Co2FeGe (space group Fm-3m)
functional: DFT-LDA
average volume per atom: 10.8 Å^3/atom

Ac2Ir5B4 (space group Fmmm)
functional: DFT (PBE)
average volume per atom: 15.2 Å^3/atom

SrCdP2O7 (space group P21/c)
functional: r2SCAN meta-GGA
average volume per atom: 13.7 Å^3/atom

LiMgAlF6 (space group P312)
functional: r2SCAN meta-GGA
average volume per atom: 10.4 Å^3/atom

ZnGa7Te8 (space group R3m)
functional: r2SCAN meta-GGA
average volume per atom: 30.8 Å^3/atom

cubic NbP (space group No. 225)
functional: r²SCAN+rVV10
average volume per atom: 16.1 Å^3/atom

rhombohedral Cu2HfBr6 (space group No. 148)
functional: r²SCAN+D4
average volume per atom: 27.1 Å^3/atom

trigonal CsCaPO4 (space group No. 159)
functional: r²SCAN+rVV10
average volume per atom: 18.8 Å^3/atom

RaCuSi (space group P213)
functional: r2SCAN meta-GGA
average volume per atom: 25.4 Å^3/atom

tetragonal NiPtGe (space group No. 129)
functional: r2SCAN meta-GGA
average volume per atom: 13.6 Å^3/atom

tetragonal NaCeNTe (space group No. 129)
functional: r²SCAN+rVV10
average volume per atom: 22.2 Å^3/atom

trigonal AlMoReO8 (space group No. 156)
functional: r2SCAN meta-GGA
average volume per atom: 14.8 Å^3/atom

rhombohedral SrTaN2 (space group No. 166)
functional: DFT (PBE)
average volume per atom: 13.3 Å^3/atom

rhombohedral CsKSi2H6 (space group No. 166)
functional: r2SCAN meta-GGA
average volume per atom: 20.9 Å^3/atom

cubic PaIr3Be (space group No. 221)
functional: r2SCAN meta-GGA
average volume per atom: 15.4 Å^3/atom

tetragonal PrGaGe (space group No. 109)
functional: r2SCAN meta-GGA
average volume per atom: 22.5 Å^3/atom

orthorhombic ZrTiSi3Sb (space group No. 63)
functional: r2SCAN meta-GGA
average volume per atom: 17.2 Å^3/atom

tetragonal Cs2PdBr4F2 (space group No. 139)
functional: r²SCAN+rVV10
average volume per atom: 30.0 Å^3/atom

tetragonal EuCuTeF (space group No. 129)
functional: r2SCAN meta-GGA
average volume per atom: 20.2 Å^3/atom

TiNb4AlSn2 (space group I4/mcm)
functional: DFT (PBEsol)
average volume per atom: 17.8 Å^3/atom

SrBNCl2 (space group P321)
functional: r²SCAN+rVV10
average volume per atom: 22.7 Å^3/atom

orthorhombic KPt (space group No. 63)
functional: DFT (PBE)
average volume per atom: 32.6 Å^3/atom

cubic CsHgCl3 (space group Pm-3m)
functional: r²SCAN+rVV10
average volume per atom: 29.5 Å^3/atom
experiment: volume 32.20 Å³/atom (diffraction)

tetragonal ZrGeSb (space group No. 139)
functional: r²SCAN+rVV10
average volume per atom: 21.0 Å^3/atom

trigonal CdAs2O6 (space group No. 162)
functional: r²SCAN+rVV10
average volume per atom: 11.0 Å^3/atom
experiment: volume 10.91 Å³/atom (293 K, diffraction)

ZnSnCl6 (space group P312)
functional: r²SCAN+rVV10
average volume per atom: 22.2 Å^3/atom

L12 NbRu3 (space group No. 221)
functional: DFT (PBE)
average volume per atom: 14.8 Å^3/atom

CsBaAs (space group F-43m)
functional: r²SCAN+rVV10
average volume per atom: 43.7 Å^3/atom

tetragonal ZrCu2Si2 (space group No. 139)
functional: r2SCAN meta-GGA
average volume per atom: 14.2 Å^3/atom

orthorhombic Li2TiO3 (space group No. 36)
functional: r2SCAN meta-GGA
average volume per atom: 11.0 Å^3/atom
experiment: Li2TiO3 (C2/c): volume 8.86 Å³/atom (diffraction)

hexagonal Mg (space group No. 194)
functional: r2SCAN meta-GGA
average volume per atom: 24.4 Å^3/atom

hexagonal SrHfS2 (space group No. 194)
functional: r2SCAN meta-GGA
average volume per atom: 20.8 Å^3/atom